First-principles data

According to r²SCAN, HfWO5 [Pmm2, orthorhombic] (P = 8 GPa) has a lattice constant a of 3.807 Å, a lattice constant b of 13.01 Å, a lattice constant c of 3.821 Å, a density of 7.762 g/cm³, a mean distance to the nearest neighbour of 1.871 Å and a mean distance from the Hf site to its 5 nearest neighbours of 1.995 Å.
In experiments on LuSe (Fm-3m), a = 5.576 Å (diffraction). According to GGA-PBEsol, rock-salt LuSe [Fm-3m] has a lattice constant a of 5.550 Å, a density of 9.865 g/cm³, a mean distance to the nearest neighbour of 2.775 Å and a shortest distance from Lu to another atom of 2.775 Å.
According to GGA-PBEsol, CdZn3O4 [Pm, monoclinic] (uniaxially strained by +1% along [010]) has a lattice constant a of 5.354 Å, a lattice constant b of 3.333 Å, a lattice constant c of 5.777 Å, a density of 6.001 g/cm³, a mean distance to the nearest neighbour of 1.992 Å and a shortest distance from Cd to its first shell of neighbours of 2.154 Å.
At the GGA-PBE level, Rb4PtPdF12 [R-3m] shows a lattice constant a of 6.222 Å, a lattice constant c of 30.48 Å, a density of 4.248 g/cm³, a mean distance to the nearest neighbour of 2.213 Å, a shortest distance from F to its first shell of neighbours of 1.942 Å and a longest distance from F to its first shell of neighbours of 1.971 Å.
At the GGA-PBE level, Li2Ta2P3Cl3 [Amm2, orthorhombic] shows a lattice constant a of 8.146 Å, a lattice constant b of 3.270 Å, a lattice constant c of 14.02 Å, a density of 5.114 g/cm³ and a mean distance to the nearest neighbour of 2.533 Å.
At the GGA-PBEsol level, Ta3VSe10 [Cm, monoclinic] ((001) in-plane biaxial strain of -1%) shows a lattice constant a of 12.17 Å, a lattice constant b of 6.522 Å, a lattice constant c of 11.02 Å, a density of 5.881 g/cm³, a mean distance to the nearest neighbour of 2.393 Å and a shortest distance from Se to its first shell of neighbours of 2.312 Å.
According to r²SCAN, Nb3WS8 [Cmmm, orthorhombic] (P = 6 GPa) has a lattice constant a of 8.335 Å, a lattice constant b of 8.368 Å, a lattice constant c of 6.539 Å, a density of 5.236 g/cm³, a mean distance to the nearest neighbour of 2.380 Å and a mean distance from the S site to its 3 nearest neighbours of 2.404 Å.
According to PBE+D3(BJ), ZrSnS3Se [P3m1, trigonal] (P = 6 GPa) has a lattice constant a of 3.585 Å, a lattice constant c of 10.98 Å, a density of 5.230 g/cm³, a mean distance to the nearest neighbour of 2.551 Å, a shortest distance from Se to its first shell of neighbours of 2.655 Å and a longest distance from Se to its first shell of neighbours of 2.655 Å.
At the GGA-PBEsol level, Ru2GeSi [P4/mmm, tetragonal] shows a lattice constant a of 2.951 Å, a lattice constant c of 5.935 Å, a density of 9.729 g/cm³ and a mean distance to the nearest neighbour of 2.546 Å.
According to GGA-PBEsol, Sc5InN6 [P2/m, monoclinic] ((001) in-plane biaxial strain of +2.4%) has a lattice constant a of 5.640 Å, a lattice constant b of 3.262 Å, a lattice constant c of 7.689 Å, a density of 4.973 g/cm³, a mean distance to the nearest neighbour of 2.249 Å and a shortest distance from N to its first shell of neighbours of 2.213 Å.
According to GGA-PBEsol, AgAuSn [I4/mmm] (-3% uniaxial strain along [110]) has a lattice constant a of 4.026 Å, a lattice constant c of 14.48 Å, a density of 11.99 g/cm³, a mean distance to the nearest neighbour of 2.785 Å, a shortest distance from Ag to its first shell of neighbours of 2.814 Å and a longest distance from Ag to its first shell of neighbours of 3.180 Å.
At the r²SCAN level, Ba2CuSe3 [P-6, hexagonal] (P = 3 GPa) shows a lattice constant a of 7.389 Å, a lattice constant c of 4.544 Å, a density of 4.445 g/cm³, a mean distance to the nearest neighbour of 2.545 Å, a shortest distance from Ba to its first shell of neighbours of 3.032 Å and a longest distance from Ba to its first shell of neighbours of 3.161 Å.